## Ga4N (Pm-3m)
WC results
electronic density of states near the Fermi level (within about 0.2 eV): 0.455 states/eV per atom

## SnGe7 (Cm), +2.25% shear strain between [010] and [100]
GFN1-xTB (tight binding) results
electronic density of states near the Fermi level (within about 0.2 eV): 0.028 states/eV per atom
strain-induced change in total energy: 1.101 meV per atom
shear component of the stress tensor: 0.615 GPa

## AlB3P4 (P-43m), +0.5% uniaxial strain along [111]
B3PW91 results
calculated direct band gap: 2.251 eV

## YTaO4 (Cmmm)
r2SCAN0 results
calculated direct band gap: 5.284 eV
experimental value: YTaO4 (C2/c): band gap 5.0 eV (transmittance)

## YScCo2Ga10 (Pmmm)
optB88-vdW results
volume per atom: 17.1 A^3/atom

## CdMg2Cu3As4 (P-42m), on the lattice of Cu3Mg2CdP4
RPBE results
electronic density of states near the Fermi level (within about 0.2 eV): 0.456 states/eV per atom

## ordered In0.5Ga0.5Se (R3m), +2% biaxial strain in the (0001) plane
PBE+D3(BJ) results
lowest zone-center optical phonon frequency (negative if imaginary): 46.28 1/cm

## Cd3SiS (P3m1), on the lattice of Ca3SiS
r2SCAN+SOC results
electronic density of states near the Fermi level (within about 0.2 eV): 0.203 states/eV per atom

## Al3Ga2P3As2 (R3m), +0.75% uniaxial strain along [0001]
DFT-PBE results
mean lateral strain ε_lat: -0.139 %

## InCo4Ge3 (R3)
MACE-MPA-0 (machine-learned potential) results
lowest zone-center optical phonon frequency (negative if imaginary): 105.8 1/cm

## Si2N2O (Cmc21), -2.4% biaxial strain in the (001) plane
DFT-PBEsol results
maximum first-shell bond length around silicon: 1.723 angstrom
strain perpendicular to the (001) plane: 0.412 %

## Au3Eu3Sb4 (I-43d)
PBE+U results
E_form: -0.70 eV per atom

## ordered In0.5Ga0.5P (P3m1)
DFT-PBEsol results
volume per atom: 22.7 A^3/atom

## layered hexagonal ScN, -3% uniaxial strain along [0001]
DFT-PBEsol results
volume per atom: 12.9 A^3/atom
experimental value: unstrained ScN (Fm-3m): volume 10.94 Å³/atom (diffraction)

## ZrSeTe, two-dimensional structure, +3% biaxial strain in its plane
SevenNet-0 (machine-learned potential) results
strain-induced change in total energy: 9.384 meV per atom
average in-plane stress (tensile positive): 1.060 N/m

## MnCo4Ni3 (P-4m2), +1.6% biaxial strain in the (100) plane
MEAM (force field) results
volume per atom: 11.3 A^3/atom

## Hf2SrBaO6 (P4/mmm), +0.8% biaxial strain in the (110) plane
DFT-PBEsol results
volume per atom: 14.2 A^3/atom

## wurtzite Si0.5Ge0.5, +1.6% biaxial strain in the (10-10) plane
DFT-PBE results
calculated direct band gap: 0.387 eV

## Ge3Si5 (Cmm2), -1.6% uniaxial strain along [010]
DFT-PBEsol results
strain-induced change in total energy: 2.536 meV per atom
stress along the uniaxial loading direction (positive for tension): -2.412 GPa

## Ge2SiN4 (Cc)
MS2 results
calculated energy gap: 2.93 eV

## MoSnS4 (P-6m2)
DFT (LDA) results
remark: doubtful: the cell is unstable against strain in DFT
c11: 192.3 GPa
c12: 60.68 GPa
c13: 14.35 GPa
c33: 53.02 GPa
c44: -4.32 GPa

## NbFeCa2O6 (P4/mmm)
DFT-PBEsol results
remark: doubtful
net spin moment: 0.24 μ_B/atom

## NaCl-type CdTe
DFT-PBE results
K0: 47 GPa
experimental value: bulk modulus 68.7 GPa (6-coordinate, high-pressure phase)

## WMoO6 (Pmm2)
DFT (LDA) results
remark: without LO-TO splitting
maximum zone-center phonon frequency (no LO-TO splitting): 999 1/cm

## SrMg2Sb2 (P-3m1)
HSE06@PBE results
calculated energy gap: 1.54 eV

## ordered Sn0.125Ge0.125Si0.75 (P-42m)
DFT-PBE results
lattice parameter along the a axis: 5.643 angstrom
unit-cell edge length c: 5.652 angstrom
crystallographic density Dx: 3.320 g cm⁻³
average nearest-neighbor distance ⟨dNN⟩: 2.422 angstrom

## hcp Zn (P63/mmc), at 8 GPa
vdW-DF-cx results
volume per atom: 12.9 A^3/atom
experimental value: Zn (P63/mmc) at ambient pressure: volume 15.21 Å³/atom (diffraction)

## Ge3C (P-4m2)
PBE+SOC results
calculated energy gap: 0.00 eV

## Sb2STe2, two-dimensional structure, +2.4% biaxial strain in its plane
GLLB-SC results
remark: doubtful
hole effective mass mh* harmonically averaged over directions: 1.079 m₀

## InAl5Sb6 (P31m), +2.4% biaxial strain in the (10-10) plane, other dimensions held
AM05 results
hole effective mass mh* harmonically averaged over directions: 0.134 m₀
strain-induced change in total energy: 12.94 meV per atom
average in-plane stress (tensile positive): 2.677 GPa

## HfS2 (Pa-3)
DFT-PBE results
volume per atom: 20.7 A^3/atom

## TaBaTe3 (P63/mmc), at 3 GPa
DFT-PBEsol results
lattice parameter along the a axis: 7.495 angstrom
unit-cell edge length c: 5.987 angstrom
crystallographic density Dx: 7.995 g cm⁻³
average nearest-neighbor distance ⟨dNN⟩: 2.940 angstrom
d_min(Ba–first shell): 3.594 angstrom
maximum first-shell bond length around barium: 3.752 angstrom